First-principles data

We ran r²SCAN on a (001)-oriented VRu2Ir2 surface (C2/c) and found that its γ_surf is 2.63 J/m^2.
We ran r²SCAN on Al2SiO (R-3m) and found that its cell volume per atom is 18.5 A^3/atom.
When MgVOsIr (F-43m) (compare: mixture) is calculated with RPBE, the RPBE equilibrium volume is 14.46 A^3/atom and the energy of formation E_f at the RPBE level is -0.265 eV/atom.
We ran r2SCAN+U on Sr7PbCu24O32 (Pmmm) and found that its elastic shear modulus is 45 GPa and its Young modulus is 118 GPa.
We ran r²SCAN on FeCoAs4 (P2/m) and found that its bulk modulus B is 135 GPa.
When BaSrBeO3 (P2_1/c) is calculated with r²SCAN, the total magnetic moment per atom is 0.00 μB/atom.
When Mg2ZnO3 (Immm) is calculated with HSE06 with spin-orbit coupling where it matters, at 300 K, the conduction-band DOS effective mass from HSE06 is 0.32 m_e.
When Cu2Sc2O5 (Pna2_1) is calculated with HSE (remark: the magnetic order is undecided), the total magnetic moment per atom is 0.00 μB/atom.
We ran r²SCAN on Sc2CoGe6 (Amm2) and found that its bulk modulus B is 96 GPa.
As measured, CuInTe2 (chalcopyrite, I-42d) has a band gap of 0.95 eV (298 K). When copper indium telluride (Pmc2_1) is calculated with r2SCAN+rVV10, the computed energy band gap is 0.39 eV.
In the lab, TeO2 (P41212) shows a volume of 14.70 Å³/atom (diffraction). When alpha-tellurium dioxide (P4_12_12) is calculated with r²SCAN, the cell volume per atom is 15.1 A^3/atom.
We ran r²SCAN on a neutral S vacancy in Dy4HgS2 (Cmcm) (remark: 4f moments left out) and found that its total magnetic moment change ΔM upon vacancy formation is 0.00 μ_B.
We ran r2SCAN+rVV10 on the (102) surface of Cu3Be3AlSiTe8 (P-4) (remark: may be polar) and found that its γ_surf is 0.60 J/m^2.
We ran r²SCAN on the (11-24) surface of TiBeGe (P63/mmc) and found that its γ_surf is 1.76 J/m^2.
When YScRh2Te2 (Pmn21) is calculated with r2SCAN+rVV10, the formation enthalpy is -1.03 eV/atom.
We ran r²SCAN on the (102) surface of Ba2LaAlO5 (I4/mcm) (remark: perhaps lowered by a distortion) and found that its γ_surf is 0.45 J/m^2.
When Ti4Cu15O (P-3) (no spin) is calculated with r²SCAN, the formation enthalpy is -0.24 eV/atom.
When Tl3NbS4 (I-43m) is calculated with r2SCAN+rVV10, the calculated density is 6.22 g/cc, the decomposition energy ΔE_d (compound minus competing phases) is -38 meV atom⁻¹ and the E_coh is 4.04 eV/atom.
We ran r²SCAN on AuTaN2 (P4_2/mcm) and found that its calculated density is 10.31 g/cc, its decomposition energy ΔE_d (compound minus competing phases) is 577 meV atom⁻¹ and its E_coh is 5.48 eV/atom.
When PmCo2Si2 (I4/mmm) is calculated with r²SCAN, the cell volume per atom is 15.2 A^3/atom.
We ran r²SCAN on CuAlGe2P4 (I-4) and found that its calculated density is 3.85 g/cc and its E_coh is 3.90 eV/atom.
When La2Pt5B2 (P4/mmm) is calculated with LDA, the calculated density is 14.54 g/cc, the decomposition energy ΔE_d (compound minus competing phases) is 183 meV atom⁻¹ and the Fermi-level density of states is 0.35 per eV per atom.
We ran r2SCAN+rVV10 on CaMgSbBr (P6_3mc) and found that its formation enthalpy is -1.33 eV/atom.
We ran r²SCAN on Gd12CuIn3O24 (R-3) (remark: the magnetic order is undecided) and found that its total magnetic moment per atom is 0.05 μB/atom.